| Formula | Space group | System | observed | Theory | Remark | Result |
|---|---|---|---|---|---|---|
| Mo3WN4 (11-20) | P-6m2 | 5.7 Å thin film | - | DFT (PBEsol) | - | specific surface energy 2.67 J/m² |
| Al3ScN4 | Pm-3m | - | - | DFT (LDA) | - | largest normal-mode wavenumber at the simulation cell's Brillouin-zone center 722.1 1/cm; mixing energy relative to ScN and AlN in the Fm-3m structure 169.9 meV per atom |
| AlScAs2 (11-20) | R-3m | 3.8 Å thin film | - | DFT (PBEsol) | - | ionization energy 4.82 eV |
| CoAl2 | P-3m1 | - | - | DFT (PBEsol) | - | mean atomic volume 13.4 Å³ per atom |
| Ta3Hf2C5 | C2/m | - | - | DFT (PBEsol) | - | lattice parameter a 5.517 Å; b-axis length 3.185 Å; lattice parameter c 13.13 Å |
| InGaAl2N4 | Pm | - | - | DFT (PBEsol) | - | calculated bandgap energy 1.54 eV |
| orthorhombic tridymite (silica) | C222_1 | (1 1 0) facet, 4.4 Å thin film | SiO2 (phase not stated): electron affinity 0.9 eV | DFT (PBE) | - | electron affinity χ 2.34 eV |
| FeB-type titanium monosilicide (0 0 1) | - | 7.5 Å thin film | - | DFT (PBE) | - | ⟨dNN⟩ 2.461 Å; geometric slab thickness excluding atomic radii 6.626 Å; minimum atomic pair distance r_min 2.370 Å |
| TiTa | Cmmm | (010) surface, 13.9 Å film | - | DFT (PBEsol) | - | electron work function 4.12 eV |
| iron (0 0 1) | Im-3m | 13.8 Å thin film | work function 4.67 eV ((001) face) | DFT (LDA) | - | electron work function 4.42 eV |
| zinc-blende GaN | F-43m | (110) surface, 6.4 Å film | GaN (P63mc): electron affinity 4.1 eV | DFT (PBEsol) | - | electron affinity χ 4.20 eV |
| SnZrSe4 | P2/m | - | - | DFT (LDA) | - | N(E) within ~0.2 eV of EF 0.260 states/eV per atom |
| TaNbN2 | P-6m2 | - | - | rVV10+SOC | - | N(E) within ~0.4 eV of EF 0.087 states/eV per atom |
| Si3C2Ge (1 0 0) | Imm2 | 6.5 Å thin film | - | DFT (LDA) | - | ionization energy 5.18 eV |
| In4ZnCdO8 | F-43m | neutral interstitial O, 28-atom supercell, elemental reference states | - | DFT (LDA) | doubtful: it includes the strain energy of another functional's geometry | formation enthalpy 1.04 eV |
| C2/c ferrous metasilicate clinopyroxene (0 0 1) | - | 7.5 Å thin film | - | r2SCAN+rVV10 | - | ionization energy 4.66 eV |
| CaBi2 | Cmcm | (001) surface, 11.3 Å film | - | DFT (r2SCAN) | - | electron work function 3.92 eV |
| NbSTe | R3m | sheet, 3 layers | - | rSCAN | - | N(E) within ~0.2 eV of EF 1.042 states/eV per atom |
| SnSSe | P3m1 | Bi atom occupying a Se lattice site, -1.2% biaxial strain in the (0001) plane, 1/9 doping | - | PBE+D3(BJ) | doubtful: the moment doesn't fit the electron count, so bands are partly filled on this k-mesh | net spin magnetization integrated over the cell 0.539 μB; highest spin magnetic moment among all atomic sites 0.079 μB |
| GaInAs2 | - | (100) film, approximately 12 Å in thickness, {11-20}-oriented with respect to the parent hexagonal axes | - | PBEsol+D3(BJ) | - | ionization energy 5.00 eV |
| Cd10Se8TeS | C222 | - | - | DFT (r2SCAN) | - | electron effective mass m* 0.09 m0 |
| orthorhombic zinc silicon nitride | - | - | - | HSE06@PBE | - | calculated bandgap energy 4.67 eV |
| Sn2CuAu (10-10) | P-3m1 | 7.3 Å thin film | - | PBE+D3 | - | N(E) within ~0.2 eV of EF 0.549 states/eV per atom |
| TiSiO4 | C2/m | (100) surface, 8.9 Å film | - | DFT (r2SCAN) | - | electron affinity χ 4.25 eV |